| Crystal | Symmetry | System | expt. | Theory | Remark | Result |
|---|---|---|---|---|---|---|
| InBP2 | R3m, rhombohedral | - | - | DFT (PBEsol) | doubtful: it includes the strain energy of another functional's geometry | energy of formation 0.15 eV/atom |
| hafnium titanium vanadium oxide (HfTi2VO8) | Pm, monoclinic | W substituting for Ti (site 2 of 2), 1/4 substitution | - | HSE06 hybrid DFT | doubtful | net spin moment of the cell 3.997 μB |
| TiN (titanium(III) nitride) | - | - | volume 9.49 Å³/atom (diffraction) | r2SCAN meta-GGA | - | volume 9.5 Å³/atom |
| Na3Cl2Br | P-6m2 | - | - | PBEsol+D3 | without LO-TO splitting | top optical phonon 249 cm-1 |
| Al2Ga3AsSb4 | Imm2, orthorhombic | (1 0 0) slab, 6.4 Å slab | - | r2SCAN meta-GGA | - | electron affinity 4.72 eV |
| Ba2ZrTiO6 | Fm-3m | neutral Ti vacancy, 40-atom cell, from the pure elements | - | r2SCAN+rVV10 | - | defect formation energy 16.71 eV |
| SnGeSe4 | C2/m | sheet, 1 layer | - | optB86b-vdW | - | electron affinity 5.65 eV |
| 1T-titanium disulphide | P-3m1, trigonal | neutral Ti monovacancy, supercell of 27 atoms | - | r2SCAN meta-GGA | doubtful: the average over energy may be far from the value at the Fermi level itself, and can even change the other way | density of states within about 0.4 eV of the Fermi level 0.067 states/eV per atom |
| BiSbSe3 | R3m | sheet, 1 layer | - | DFT (PBE) | - | theoretical band gap 0.73 eV |
| AlN | F-43m | (110) surface, 9.3 Å film | AlN (P63mc): ionisation energy 9.5 eV (air-exposed epitaxial film, unchanged after sputter and anneal, synchrotron ARUPS) | DFT-LDA | - | ionization energy 5.96 eV |
| ordered Cd0.8Zn0.2Te | R3m, rhombohedral | (11-20) slab, 4.5 Å slab | - | DFT (PBEsol) | - | surface energy 0.23 J/m2 |
| Cu3Au-type Cu3Pd | - | (1 1 1) slab, 8.4 Å slab | - | DFT (PBEsol) | - | mean distance to the nearest neighbour 2.551 Å; distance between the film's outermost nuclei 6.351 Å; shortest distance between two atoms 2.536 Å |